Computed values

Task: estimate the r²SCAN result for SnY3Mg2 in P-3m1, No. 164 (+1.2% (0001) biaxial strain).
Answer: DOS within ~0.2 eV of EF 0.608 states/eV per atom, strain energy 3.158 meV atom⁻¹ and average in-plane stress (σxx + σyy)/2 (tensile > 0) 1.584 GPa

Q: What does mBEEF give for GaLaO3 in Pm-3m, No. 221?
A: The strong-absorption onset (α = 10 μm⁻¹) is 4.323 eV, the 589 nm reflectivity is 14.21 %, the refractive index at 589 nm is 2.210, the 589 nm extinction coefficient is 0.000, the refractive index at 193 nm is 2.673 and the 193 nm extinction coefficient is 0.748.

Experiment gives AlAs (F-43m) a smallest direct gap of 3.02 eV (at room temperature).
Q: What does GGA-PBEsol give for SC16 AlAs?
A: The calculated direct band gap is 0.337 eV.

Task: estimate the GGA-PBEsol result for Ru2La3Ge3 in C2/m, No. 12 (+2% (010) biaxial strain).
Answer: DOS within ~0.2 eV of EF 0.589 states/eV per atom, strain energy 7.721 meV atom⁻¹ and average in-plane stress (σxx + σyy)/2 (tensile > 0) 2.655 GPa

Q: What does r²SCAN give for AlCo2Mo2 in Immm, No. 71?
A: The average volume per atom is 13 Å^3/atom.

Q: What does r²SCAN give for FeCu12In3 in P4/mmm (+3% uniaxial strain along [100])?
A: The average volume per atom is 13 Å^3/atom.

Task: estimate the GGA-PBEsol result for BiTiPbNaO6 in F-43m, No. 216.
Answer: min. optical phonon freq. at Γ (imag. as negative) -161.6 cm⁻¹

Task: estimate the r²SCAN result for Al2Co2RhRuTi2 in P-4m2, No. 115.
Answer: magnetic moment per atom 0.1 Bohr magnetons per atom